Crystal & Space group & System & Theory & Remark & Volume [Å³ per atom] & measured \\
\hline
Bi8Te9S3 & Pm & - & vdW-DF2 & - & 39.3 & - \\
InGaO3 & Cmc21 & - & r2SCAN+D3(BJ) & - & 12.3 & InGaO3 (P63/mmc): volume 11.42 Å³/atom (diffraction) \\
trigonal Se & No. 152 & - & PBEsol+D3(BJ) & doubtful: it relaxed to a cell whose proportions differ from the given one's by over 8% & 22.2 & volume 26.10 Å³/atom (diffraction) \\
InAl$_4$PAs$_4$ & No. 160 & +1% biaxial strain in the (0001) plane & GGA-PBEsol & - & 23.7 & - \\
Ba$_3$SrAsBiO & No. 44 & - & HISS & - & 33.7 & - \\
CsPS2 & R-3m & - & r²SCAN & - & 24.2 & - \\
AlB2-type HfB2 & P6/mmm & +2.25% biaxial strain in the (10-10) plane & r2SCAN+D3(BJ)+SOC & - & 10.1 & unstrained HfB2 (P6/mmm): volume 9.90 Å³/atom (diffraction) \\
chalcopyrite CdGeP2 & I-42d & -2% biaxial strain in the (110) plane & r²SCAN & - & 21.9 & unstrained CdGeP2 (I-42d): volume 22.15 Å³/atom (diffraction) \\
K$_5$H$_4$F & No. 166 & - & r²SCAN & - & 21.6 & - \\
CoPdAg$_2$In & No. 156 & - & GGA-PBEsol & - & 17.5 & - \\
W$_3$Rh & No. 223 & - & TM & - & 15.4 & - \\
Pt$_3$Sn$_2$Pb & No. 155 & - & GGA-PBEsol & - & 20.6 & - \\
IrAl$_7$ & No. 65 & - & PET-MAD-S 1.6 (machine-learned potential) & - & 14.9 & - \\
Nb$_7$Ir & No. 139 & - & r²SCAN & - & 17.4 & - \\
MgTl2Se4 & P-42m & - & r2SCAN-L & - & 29.9 & - \\
Sr4Ti3O10 & I4/mmm & -1% biaxial strain in the (001) plane & r2SCAN+D3(BJ) & - & 12.3 & - \\
double perovskite NaLa$_2$TaO$_6$ & - & -1.6% biaxial strain in the (010) plane & HSE12s+SOC & - & 13.5 & - \\
Li5PSe & P4/mmm & - & r²SCAN & - & 15.2 & - \\
Ti4SbN2S & P-6m2 & - & HSE12s & - & 13.0 & - \\
CaSnO$_2$S & No. 99 & - & LAK & - & 17.4 & - \\
Zr$_4$Pd$_4$LiAg$_3$ & No. 44 & - & GGA-PBEsol & - & 17.3 & - \\
CdBiS2I & C2/m & - & PET-OMat-S (machine-learned potential) & - & 28.2 & - \\
Ba4Zn2Bi3P & Cm & - & HSE & - & 35.6 & - \\
InGa$_3$AlSb$_5$ & No. 160 & -1% biaxial strain in the (0001) plane & HISS & - & 29.2 & - \\
KZrO$_3$ & No. 12 & - & rev-vdW-DF2 & - & 14.5 & - \\
Al4Te4BrClI2 & P1 & - & MACE-MPA-0+D3(BJ) (machine-learned potential) & - & 33.9 & - \\
KLiZnO$_2$ & No. 156 & - & TM & - & 12.6 & - \\
Pb$_4$S$_3$Te & No. 65 & - & MACE-MPA-0 (machine-learned potential) & - & 29.3 & - \\
CuPdAs & No. 129 & - & PET-MAD-S 1.6 (machine-learned potential) & - & 14.9 & - \\
Sr$_2$SnO$_2$SeS & No. 8 & - & r²SCAN & - & 20.8 & - \\
LiLuS$_2$ & No. 141 & - & PET-OMat-S (machine-learned potential) & - & 19.5 & - \\
HfTi2Ga & P4/mmm & - & optB88-vdW & - & 17.5 & - \\